NaCl-type lanthanum phosphide | DFT-PBEsol | density: 5.284 g/cm³ | mean distance to the nearest neighbour: 2.989 Å | lattice constant a: 5.977 Å | mean distance from the P site to its 6 nearest neighbours: 2.989 Å; vs experiment: density 5.18 g/cm³ (cubic), a = 6.025 Å (X-ray diffraction)
Pb1 Sb2 Te4 (No. 166) | rev-vdW-DF2 | density: 6.864 g/cm³ | mean distance to the nearest neighbour: 3.109 Å | lattice constant a: 4.393 Å | lattice constant c: 41.74 Å | mean distance from the Pb site to its 6 nearest neighbours: 3.228 Å; vs experiment: a = 4.35, c = 41.712 Å (X-ray diffraction)
Bi2 Ge1 S2 Te2 (No. 160) | rev-vdW-DF2 | density: 6.979 g/cm³ | mean distance to the nearest neighbour: 2.856 Å | lattice constant a: 4.128 Å | lattice constant c: 39.17 Å | mean distance from the Bi site to its 6 nearest neighbours: 3.187 Å
phosphorus pentafluoride (No. 194) | r²SCAN+D3(BJ) | density: 2.811 g/cm³ | mean distance to the nearest neighbour: 1.557 Å | mean distance from the P site to its 5 nearest neighbours: 1.561 Å
Ru1 W1 (No. 123) | DFT-PBEsol | density: 16.27 g/cm³ | mean distance to the nearest neighbour: 2.726 Å | lattice constant a: 2.769 Å | lattice constant c: 3.792 Å | mean distance from the Ru site to its 8 nearest neighbours: 2.726 Å
stannite copper cadmium tin sulfide | DFT-PBE | density: 4.621 g/cm³ | mean distance to the nearest neighbour: 2.378 Å | lattice constant a: 5.634 Å | lattice constant c: 11.02 Å | mean distance from the Cd site to its 4 nearest neighbours: 2.571 Å; vs experiment: density 4.766 g/cm³ (tetragonal, X-ray density), a = 5.593, c = 10.844 Å (powder XRD)
Ge2 Lu1 Ni2 (No. 139) | DFT-PBE | density: 9.156 g/cm³ | mean distance to the nearest neighbour: 2.499 Å | lattice constant a: 4.031 Å | lattice constant c: 9.770 Å | mean distance from the Lu site to its 16 nearest neighbours: 3.138 Å
Mo1 O6 Te1 (No. 123) | DFT-PBE | density: 4.814 g/cm³ | mean distance to the nearest neighbour: 1.900 Å | lattice constant a: 3.806 Å | lattice constant c: 7.607 Å | mean distance from the Te site to its 6 nearest neighbours: 1.905 Å